Computed values

Calculations on the Ni-Ag-Sn compound Ni3Ag3Sn2 (Pmm2) with MACE-MPA-0 (machine-learned potential) yield a bulk modulus of 99 GPa. Calculations on CaHfO2S (P4/mmm) with SevenNet-l3i5 (machine-learned potential) yield a bulk modulus of 113 GPa. Calculations on SiGe (P63/mmc) with DFT-LDA yield a bulk modulus of 86 GPa. In experiments on Ge (Fd-3m), the bulk modulus is 77.2 GPa. Calculations on R8 germanium with DFT (PBE) yield a bulk modulus of 55 GPa. Calculations on Y2ScAlO6 (yttrium scandium aluminum oxide) (R-3) with MACE-MPA-0 (machine-learned potential) yield a bulk modulus of 143 GPa. With DFT (PBE), we obtain for PbSi2 (lead silicide) (P3m1) (on the lattice of SnSi2) a bulk modulus of 68 GPa. Calculations on SrBaHf2O6 (Fm-3m) with DFT (PBEsol) yield a bulk modulus of 176 GPa. With rev-vdW-DF2, we obtain for Al2CTe (R3m) a bulk modulus of 65 GPa. With PBE+D3(BJ), we obtain for Bi2S (bismuth sulfide) (P-3m1) a bulk modulus of 49 GPa. In experiments on BN (F-43m), the bulk modulus is 401 GPa (zincblende, ceramic). With DFT (PBE), we obtain for c-boron nitride a bulk modulus of 371 GPa. With PET-MAD-S 1.6 (machine-learned potential), we obtain for Ca2Sb (calcium antimonide) (I4/mmm) (on the lattice of Ca2Bi) a bulk modulus of 33 GPa. With PET-OMat-S (machine-learned potential), we obtain for the Mn-Fe-Co-Ni compound MnFeCo3Ni3 (P4mm) a bulk modulus of 166 GPa.